Crystal & Space group & Functional & Result & observed \\
\hline
triclinic C$_4$H$_{17}$MnN$_3$O$_{10}$S & P$\bar{1}$ & r²SCAN+U+rVV10 & formation energy from the elements -0.87 eV per atom & - \\
monoclinic Ba$_4$Ta$_2$O$_9$ & C2/c & r2SCAN & V/N 16.6 Å3/atom & Ba4Ta2O9 (P63/m): volume 17.83 Å³/atom (diffraction) \\
YZn2Al & Cmcm & r2SCAN & EFG V$_{zz}$ (Y) -2.90 ×10²¹ V/m²; electric field gradient asymmetry η at the yttrium nucleus 0.77; EFG V$_{zz}$ (Al) -0.08 ×10²¹ V/m²; electric field gradient asymmetry η at the aluminum nucleus 0.23; magnitude of the Al quadrupole coupling constant 0.300 MHz; highest pure quadrupole resonance frequency of aluminum 0.089 MHz & - \\
CaLaBr4 & C2/c & r²SCAN+rVV10 & interband part of Im ε(ω) at a photon energy of 3 eV 0.32; interband part of Im ε(ω) at a photon energy of 5 eV 0.13 & - \\
hexagonal Y$_2$Ni$_6$Ge$_3$ & P$\bar{6}$2m & r2SCAN & Y 4d PDOS at E$_F$ (states/eV/Y atom) 0.46; Ni 3d PDOS at E$_F$ (states/eV/Ni atom) 0.66; Ge 4s PDOS at E$_F$ (states/eV/Ge atom) 0.030; Ge 4p PDOS at E$_F$ (states/eV/Ge atom) 0.34 & - \\
tetragonal CuAg$_3$Zn$_4$ & P4/mmm & r2SCAN & average QTAIM atomic volume of Cu 13.0 Å³; average QTAIM atomic volume of Ag 17.6 Å³; average QTAIM atomic volume of Zn 13.0 Å³ & - \\
trigonal Rh$_2$Pd & P$\bar{3}$m1 & r2SCAN & resistivity × MFP, worst axis 5.00 ×10⁻¹⁶ Ω m² & - \\
RbSH & P21/m & r²SCAN+rVV10 & magnitude of the H quadrupole coupling constant 0.158 MHz; highest pure quadrupole resonance frequency of hydrogen 0.119 MHz; EFG V$_{zz}$ (S) 19.7 ×10²¹ V/m²; electric field gradient asymmetry η at the sulfur nucleus 0.00; magnitude of the S quadrupole coupling constant 33.0 MHz; highest pure quadrupole resonance frequency of sulfur 16.5 MHz & - \\
tetragonal Sr$_2$AgZn$_3$Sn$_4$ & P$\bar{4}$m2 & r2SCAN & C$_{11}$ 70.3 GPa; C$_{12}$ 50.9 GPa; C$_{13}$ 37.2 GPa; C$_{33}$ 94.9 GPa; C$_{66}$ 26.4 GPa & - \\
tetragonal Sc$_2$CuAg$_3$ & P4mm & r2SCAN & interband part of Im ε(ω) at a photon energy of 3 eV 9.1; interband part of Im ε(ω) at a photon energy of 5 eV 7.1 & - \\
arsenopyrite-type RhSb$_2$ & - & HSE06 & computed E$_g$ 0.12 eV & - \\
monoclinic SnSb$_3$Se$_6$ & P2$_1$/m & r²SCAN+rVV10 & shortest Sb–Se bond length 2.63 Å; shortest Sn–Se bond length 2.81 Å & - \\
LaSiTe3 & P21/c & r²SCAN+rVV10 & occupation n_5d per La atom 1.8; occupation n_4f per La atom 0.2; VBM-referenced center of mass of the occupied La 4f partial DOS -1.20 eV; occupation n_3p per Si atom 2.6; occupation n_5s per Te atom 1.7; VBM-referenced center of mass of the occupied Te 5s partial DOS -10.54 eV & - \\
monoclinic ordered NbW$_{2.5}$Mo$_{2.5}$ & C2/m & r2SCAN & electronic density of states N(E$_F$) with SO coupling 0.43 per eV per atom & - \\
monoclinic Ca$_3$AuZn$_3$ & C2/m & r2SCAN & hyperbolic window width 0.00 eV; mean imaginary part of the interband dielectric function from 800 to 2500 nm 37 & - \\
La3Zn4Ga2 & C2/m & r2SCAN & ω$_p$ 2.60 eV; Fermi velocity v$_F$ (rms) 3.21 ×10⁵ m/s; product of resistivity and mean free path 26.0 ×10⁻¹⁶ Ω m²; minimum plasma frequency 2.38 eV; ω$_p$,max 2.96 eV; product of bulk resistivity and mean free path (ρ$_{0λ}$) along the optimal axis 20.7 ×10⁻¹⁶ Ω m² & - \\
rhombohedral Sr$_3$Ni$_7$B$_2$ & R$\bar{3}$m & r2SCAN & small-sphere absorption in water over the 400–700 nm range 22 μm²/μm³; small-sphere absorption in water over the 700–1350 nm range 5.4 μm²/μm³ & - \\
triclinic C$_6$H$_7$N$_5$O$_4$S & P$\bar{1}$ & r²SCAN+rVV10 & C$_{24}$ 8.2 GPa; C$_{25}$ 8.3 GPa; C$_{26}$ 11.0 GPa; C$_{34}$ 19.2 GPa; C$_{35}$ 11.3 GPa; C$_{36}$ 10.7 GPa & - \\
Y2AgIn & P4/mmm & r2SCAN & computed E$_g$ 0.00 eV & - \\
monoclinic Cu$_2$Ag$_2$Au$_5$ & C2/m & r2SCAN & DOS(E$_F$) 0.27 per eV per atom & - \\
monoclinic Ag$_2$U$_3$S$_8$ & C2/m & r²SCAN+rVV10 & V/N 24.5 Å3/atom & - \\
MgIrPtIn & F-43m & r2SCAN & formation energy from the elements -0.51 eV per atom & - \\
tetragonal MgW$_2$Ir$_3$ & P4/mmm & r2SCAN & occupation n_5d per W atom 4.9; E$_F$-referenced center of mass of the occupied W 5d partial DOS -3.28 eV; occupation n_5d per Ir atom 8.0; E$_F$-referenced center of mass of the occupied Ir 5d partial DOS -3.29 eV & - \\
cubic Ni$_3$TiTe$_4$ & P$\bar{4}$3m & r2SCAN & computed E$_g$ 0.00 eV & - \\